{"formula": "potassium lutetium tungstate", "sg": "C2/c, no. 15", "xc": "HSEsol", "calculated least direct gap [eV]": 5.09}
{"formula": "WOCl4", "sg": "I4", "xc": "PBE+D3", "remark": "D3 may have made this false", "lattice constant a [Å]": 8.517, "lattice constant c [Å]": 3.927, "expt.": "a = 8.48, c = 3.995 Å (crystal structure determination)"}
{"formula": "mullite-type PbAlO(BO₃)", "xc": "revTPSS", "isotropic shear modulus [GPa]": 48.7, "isotropic Young's modulus [GPa]": 121, "isotropic Poisson's ratio": 0.245, "elastic constant C11 [GPa]": 78.1, "elastic constant C12 [GPa]": 32.2, "elastic constant C13 [GPa]": 82.6}
{"formula": "pyrochlore yttrium dititanate", "xc": "r2SCAN0", "remark": "the highest polar mode's", "TO phonon at Γ [cm⁻¹]": 571}